DFT results

With DFT-LDA, we obtain for face-centered cubic Au an electronic density of states near the Fermi level (within about 0.2 eV) of 0.273 states/eV per atom, an average electron speed at the Fermi level of 13.86 10⁵ m/s, a shear modulus (VRH average) of 30.68 GPa, a VRH Young's modulus of 87.36 GPa, a C11 of 208.0 GPa and a C12 of 182.5 GPa. Measurements on Au (Fm-3m) find a shear modulus of 27.6 GPa, a Young's modulus of 79 GPa (fcc, 293 K, annealed), a C11 of 189 GPa (fcc) and a C12 of 157 GPa (fcc).
With r²SCAN, we obtain for Li2ThN2 [P-3] (at 6 GPa) an electron effective mass m* of 1.20 m0.
With GGA-PBEsol, we obtain for Co4Fe5Ni [R-3m] ((0001) plane strained biaxially by +2.25%) (remark: doubtful) an energy difference ΔE with respect to the unstrained lattice of 14.61 meV/atom.
Calculations on a freestanding sheet of Cl3I3PbTi (under an in-plane biaxial strain of +1.6%) with GGA-PBEsol yield an ionization energy of 6.47 eV.